First-principles data

Re4S2Se5Te in P3m1 by rev-vdW-DF2 => volume 20.0 Å³ per atom
triclinic C₄H₆O₂S₂ in P-1, at 1.5 GPa by rVV10 => volume 9.7 Å³ per atom [observed: C4H6O2S2 (P-1) at ambient pressure: volume = 10.92 Å³/atom (153 K, diffraction)]
trigonal TlRuCrO₆ in P312 by DFT (r2SCAN) => volume 11.7 Å³ per atom
rhombohedral Ba₂TiBiSe₆ in R-3 by PET-OMat-S (machine-learned potential) => volume 29.8 Å³ per atom